Calculated properties

Ti4Ir2O (space group Fd-3m, No. 227) / r²SCAN (remark: In frozen waves, with the same functional and other k-points, the mode nearest to the one at 18 cm⁻¹ lies at 31, so that frequency is doubtful) / pressure shift rate of the highest-frequency vibrational mode: 4.0 cm-1/GPa / mode gamma of the highest-energy phonon: 2.23 / elastic bulk modulus: 221 GPa [experiment: bulk modulus 251.8 GPa]
orthorhombic palladium monogermanide / r²SCAN / pressure shift rate of the highest-frequency vibrational mode: 2.6 cm-1/GPa / mode gamma of the highest-energy phonon: 1.52 / minimum mode Grüneisen parameter for frequencies at or above 50 cm-1: 1.2 / elastic bulk modulus: 137 GPa
Sr2FeO4 (space group I4/mmm, No. 139) / r²SCAN+U / pressure shift rate of the highest-frequency vibrational mode: 9.0 cm-1/GPa / mode gamma of the highest-energy phonon: 2.01 / minimum mode Grüneisen parameter for frequencies at or above 50 cm-1: 0.96 / elastic bulk modulus: 126 GPa
Ag7In (space group Fm-3m) / r²SCAN / pressure shift rate of the highest-frequency vibrational mode: 4.3 cm-1/GPa / mode gamma of the highest-energy phonon: 2.60 / minimum mode Grüneisen parameter for frequencies at or above 50 cm-1: 2.1 / elastic bulk modulus: 100 GPa